formula, symmetry, functional, remark, result, measured
AlGaP2, P-4m2, GGA-PBEsol, -, "c13 63.27 GPa; c33 131.3 GPa; c44 62.83 GPa; VRH Poisson's ratio 0.260; theoretical Vickers hardness (H_v, empirical model) 7.426 GPa; polycrystalline longitudinal sound velocity 6.833 km s⁻¹", -
Mo3WS8, P-6m2, GFN1-xTB (tight binding), doubtful: it relaxed to a cell whose proportions differ from the given one's by over 8%, c13 12.25 GPa; c33 82.43 GPa; c44 7.85 GPa; VRH Poisson's ratio 0.291, -
CdI2-type PtSe2, -, vdW-DF-cx, -, c13 41.62 GPa; c33 45.74 GPa; c44 33.11 GPa; VRH Poisson's ratio 0.270, "PtSe2 (layered, P-3m1): C33 = 31.8 GPa (film, low-frequency Raman and coherent phonon spectroscopy)"
GaInS2, R3m, PBE+D3(BJ), -, c13 11.42 GPa; c33 37.62 GPa; c44 11.68 GPa, -
Bi2YO4Cl, P4/mmm, GGA-PBE, -, c13 24.54 GPa; c33 78.88 GPa; c44 15.89 GPa; VRH Poisson's ratio 0.286; polycrystalline longitudinal sound velocity 3.943 km s⁻¹; S-wave velocity of the polycrystalline material 2.160 km s⁻¹, -
Al2TeSe, R3m, PBE+D3(BJ), -, c13 9.82 GPa; c33 33.83 GPa; c44 9.72 GPa, -
MoTiN, P3m1, GGA-PBEsol, -, c13 158.7 GPa; c33 444.3 GPa; c44 105.2 GPa; directionally averaged bare plasma frequency 4.904 eV; ω_p (basal plane) 4.789 eV; c-axis Drude plasma frequency 5.125 eV, -
WAs, I41md, LDA, -, c13 177.2 GPa; c33 281.0 GPa; c44 83.46 GPa, -